HSE06+D3(BJ) predicts that C15H26O3S [P1, no. 1] (at 1 GPa) (remark: doubtful: the cell may not be fully relaxed) has a theoretical electronic band gap of 5.74 eV.
HSE03 predicts that FeCoPd4Ni10 [C2/m] (+1% uniaxial strain along [010], other dimensions held) has a net spin moment of 0.92 Bohr magnetons per atom.
DFT-r2SCAN predicts that Al2Ir2La [I4/mmm, no. 139] has a theoretical electronic band gap of 0.00 eV.
r2SCAN0 predicts that C16H10ZnN4O2 [P-1] has a theoretical electronic band gap of 4.32 eV.
Measurements on B4Mn3 (Immm) find a volume of 8.24 Å³/atom (diffraction). MACE-MPA-0 (machine-learned potential) gives B4Mn3 [Immm, no. 71] a cell volume per atom of 7.5 Å³ per atom.
r2SCAN+D3(BJ) gives C30H12O4 [P-1, no. 2] (remark: doubtful) a harmonic mean of the directional hole effective masses of 2.042 mₑ.
DFT-PBEsol gives CoMo2Ru4W [C2/m, no. 12] (at 2.5 GPa) an electronic density of states near the Fermi level (within about 0.2 eV) of 0.860 states/eV per atom.
DFT (LDA) gives AgAl2LiSe4 [I-4, no. 82] (remark: doubtful: it includes the strain energy of another functional's geometry) a ΔH_f of -0.82 eV atom⁻¹.
r2SCAN+rVV10 gives Ni2Se [Cmcm] (+1% uniaxial strain along [001]) a first-shell Ni bond distance (max.) of 2.524 Å and a ⟨ε_⊥⟩ of -0.309 %.
DFT-HSE06 gives Hf4FeGa [P4/mcc] a ΔH_f of -0.08 eV atom⁻¹.
HISS predicts that ordered ZrIrSi0.75Ge0.25 [Pm, no. 6] (-4.5% uniaxial strain along [100]) has a theoretical electronic band gap of 0.00 eV.
WC predicts that Au3Co2Ti3 [P-62m, no. 189] has an electronic density of states near the Fermi level (within about 0.2 eV) of 0.757 states/eV per atom.